Calculated properties

Mg4IrCu (I422), under 7.5 GPa pressure | AM05 | density of states within about 0.2 eV of the Fermi level 0.217 states/eV per atom
Ta3Nb4 (I4/mmm), -1.5% biaxial strain in the (110) plane | GGA-PBEsol | lowest optical phonon at the zone centre (negative if imaginary) 37.32 cm⁻¹
Sc2O3 (P-421c) | r²SCAN | highest zone-centre vibration of the computed cell 732.6 cm⁻¹
GeSe (R-3m), +3.6% shear strain between [1-100] and [11-20] | rVV10 (remark: without LO-TO splitting) | top optical phonon 240 cm-1; vs experimental value: unstrained GeSe (gamma, hexagonal layered, P63mc): highest zone-centre phonon 269 cm⁻¹ (Raman spectroscopy)
MgYScHfO6 (R3) | HSE | volume 12.1 Å³/atom
Sc2InAl2N5 (R-3m) | PET-OMAD-S (machine-learned potential) (remark: without LO-TO splitting) | top optical phonon 707 cm-1
luzonite-type InGa3As4 | GGA-PBEsol | volume 24.0 Å³/atom
Cu2CdIn2Se5 (Cm) | r2SCAN+SOC | theoretical band gap 0.00 eV
SiSn (P-6m2) | HSEsol | theoretical band gap 0.60 eV
L10 VPt, +1% uniaxial deformation along [001] | HSE | volume 13.9 Å³/atom; vs experimental value: unstrained VPt (P4/mmm): volume 14.08 Å³/atom (diffraction)
CaTlSbBr2F4 (C2) | r²SCAN (remark: doubtful) | mean electron mass 0.70 m_e
GdSnN (P4/nmm), under 1 GPa pressure | mBEEF | density of states within about 0.2 eV of the Fermi level 0.434 states/eV per atom | spin polarisation near the Fermi level 19.49 % | largest spin moment on one atom 6.807 μB
TiNb2Si2C5 (P3m1) | GGA-PBEsol | elastic constant C33 379.1 GPa | elastic constant C44 36.94 GPa | Poisson's ratio (Hill average) 0.337 | longitudinal speed of sound in a polycrystal 7.915 km/s | transverse speed of sound in a polycrystal 3.925 km/s | elastic Debye temperature 569.2 K
AgCuAl (P-3m1) | SevenNet-0 (machine-learned potential) | energy of formation -0.06 eV/atom
K3SbTe3 (R3m) | HISS | theoretical band gap 1.82 eV
Hf2TiN2 (C2/m) | HSE12+SOC | density of states within about 0.4 eV of the Fermi level 0.264 states/eV per atom
NaAg2ScCl6 (R-3), +1% uniaxial strain along [1-100] | GGA-PBEsol | static permittivity 10.1
TaNbCo6 (P4/mmm) | GGA-PBEsol (remark: doubtful: the average over energy may be far from the value at the Fermi level itself, and can even change the other way) | density of states within about 0.2 eV of the Fermi level 0.976 states/eV per atom
CaOBr (C2/m) | r2SCAN+D3(BJ) (remark: doubtful) | mean electron mass 1.29 m_e
MgAl2Se4 (I-42m), under biaxial strain of +1.5% in the (001) plane | DD-r2SCANH | theoretical smallest direct gap 3.774 eV
Nb2Ru6B (Fm-3m) | HSE | energy of formation -0.44 eV/atom
ZnB2O4 (C2/c) | PET-OMat-S (machine-learned potential) | shear modulus (Hill average) 41.25 GPa | Young's modulus (Hill average) 106.6 GPa | Poisson's ratio (Hill average) 0.292 | longitudinal speed of sound in a polycrystal 5.778 km/s | transverse speed of sound in a polycrystal 3.132 km/s | elastic Debye temperature 509.5 K
CoFeSb (P4/nmm) | r²SCAN | mean distance to the nearest neighbour 2.560 Å
CoAgTe4 (P2/m), at 1.5 GPa | HSE | density of states within about 0.2 eV of the Fermi level 0.282 states/eV per atom